Tl2ThI6 [C2/c]
functional: r2SCAN+rVV10
volume: 39 Å³ per atom

Y3Sc7O14 [Cm]
functional: DFT (PBEsol)
volume: 11 Å³ per atom

BaNi₅Ga₃ [Cmme, no. 67]
functional: DFT (r2SCAN)
volume: 16 Å³ per atom

ScSb₃Se₆ [P2₁/c, no. 14]
functional: r2SCAN+rVV10
volume: 28 Å³ per atom

Mg₂Be₃(PO₄)₃(OH) [Ccc2, no. 37]
functional: DFT (r2SCAN)
volume: 12 Å³ per atom

AgBi12In19O48 [P-1]
functional: r2SCANh
volume: 15 Å³ per atom

LiBeSnPN₄ [I4̄, no. 82]
functional: DFT (r2SCAN)
volume: 10 Å³ per atom

Gd3Sc2Al3O12 [Ia-3d]
functional: r2SCAN+rVV10
volume: 12 Å³ per atom

Ge₃Se₅ [Pmmn, no. 59]
functional: DFT (r2SCAN)
volume: 26 Å³ per atom

CsZr₁₂Si₁₂Te₇Se₅I [Amm2, no. 38]
functional: r2SCAN+rVV10
volume: 22 Å³ per atom

SrCaTiO₄ [Pbcm, no. 57]
functional: hybrid DFT (HSE06)
volume: 13 Å³ per atom

AuTaO₃ [C2/m, no. 12]
functional: DFT (r2SCAN)
volume: 15 Å³ per atom

ThCu₂As₂ [P3̄m1, no. 164]
functional: DFT (r2SCAN)
volume: 20 Å³ per atom

MgNi18Pt33Ag8 [P-3m1]
functional: DFT (r2SCAN)
volume: 14 Å³ per atom

monoclinic NiP₂
functional: DFT (r2SCAN)
volume: 15 Å³ per atom
experiment: volume 14.59 Å³/atom (diffraction)

Ta3Si [P42/n]
functional: DFT (r2SCAN)
volume: 17 Å³ per atom

Nd₂NiSn [Cmcm, no. 63]
functional: DFT (PBEsol)
volume: 24 Å³ per atom

Fe₆PtInN [I4̄m2, no. 119]
functional: DFT (r2SCAN)
volume: 13 Å³ per atom

NbRh₃Pd₂ [P3̄m1, no. 164]
functional: DFT (r2SCAN)
volume: 15 Å³ per atom

InGaTe₂ [C2/c, no. 15]
functional: r2SCAN+rVV10
volume: 33 Å³ per atom

Cs₅KBa₃Ta₄O₁₆ [Amm2, no. 38], no spin
functional: r2SCAN+rVV10
volume: 18 Å³ per atom

SnGe₃As₄ [P6̄m2, no. 187]
functional: r2SCAN+rVV10
volume: 25 Å³ per atom

MgBeHfS₄ [Pnma, no. 62]
functional: DFT (r2SCAN)
volume: 19 Å³ per atom

AlTa₃N₄ [P6₃/mmc, no. 194]
functional: DFT (PBEsol)
volume: 10 Å³ per atom